Computed values

compound & space group & case & theory & remark & ionization potential [eV] & measured \\
\hline
(001) monoclinic HfSnO4 surface & #14 & slab thickness = 8.0 Å & PBEsol & - & 6.60 & - \\
(0001) ilmenite-type lithium niobate surface & - & slab thickness = 4.7 Å & PBE+D2 & - & 6.61 & - \\
1T-SnSe2 & P-3m1 & sheet, 4 layers & HSEsol & - & 6.43 & - \\
orthorhombic boron phosphide & #42 & isolated sheet, 5L & LDA & - & 5.34 & - \\
(11-20) rhombohedral Pb5S3Te2 surface & #166 & slab thickness = 4.3 Å & PBEsol & - & 4.82 & - \\
(11-20) trigonal InGaAlAs3 surface & #156 & slab thickness = 10.3 Å & HSEsol & - & 5.53 & - \\
(010) monoclinic Ge2STe surface & #8 & slab thickness = 6.0 Å & PBEsol & - & 4.79 & - \\
ZnCd2Hg3S3Te3 & Cm & (010) surface, 13.0 Å film & r2SCAN+rVV10 & - & 5.54 & - \\
(10-10) beta-copper iodide surface & #186 & slab thickness = 3.6 Å & PW91 & - & 4.59 & CuI (F-43m): ionisation energy = 6 eV (photoemission threshold) \\
(110) cubic zinc selenide surface & - & slab thickness = 5.9 Å & LDA & - & 5.80 & ionisation energy = 6.82 eV ((110) face) \\
WSSe & - & sheet & PBEsol & doubtful & 5.79 & - \\
(100) theta-aluminum oxide surface & #12 & slab thickness = 17.2 Å & HSE06@PBE & - & 8.19 & - \\
(010) monoclinic In2Al2PAs3 surface & #8 & slab thickness = 4.1 Å & PBEsol & - & 5.45 & - \\
(100) N-melilite La2Si3N4O3 surface & - & slab thickness = 7.8 Å & PBEsol & - & 3.91 & - \\
SrCl2 & Pnnm & (100) surface, 9.9 Å film & HSE06@PBE & - & 8.46 & - \\
(010) monoclinic Ga3Al2P4As surface & #8 & slab thickness = 5.8 Å & PBEsol & - & 5.44 & - \\
Ga2AlAsSb2 & - & thin film exposing the (010) face, approximately 9 Å in thickness, {100}-oriented in the parent tetragonal frame, phosphorus in place of the outermost arsenic & PW91 & - & 4.75 & - \\
(010) orthorhombic GeSiO4 surface & #65 & slab thickness = 15.3 Å & PBE & - & 7.65 & - \\
(11-20) zinc metagermanate ilmenite surface & - & slab thickness = 10.1 Å & LDA & - & 7.54 & - \\
KMgAs & P4/nmm & (100) surface, 11.4 Å film & HSE06@PBE & - & 4.05 & - \\
(001) rock-salt silver chloride surface & - & slab thickness = 16.3 Å & PBE0@PBE & - & 7.05 & AgCl (Fm-3m): ionisation energy = 6 eV (photoemission threshold) \\
hexagonal boron nitride & #187 & isolated sheet, 2L & PBE0@PBE & doubtful & 7.05 & - \\
orthorhombic WMoSe4 & #51 & isolated sheet, 1L & optB88-vdW & - & 5.51 & - \\
trigonal ZrSSe & #156 & isolated sheet, 5L & PBE+D3(BJ) & doubtful & 5.77 & - \\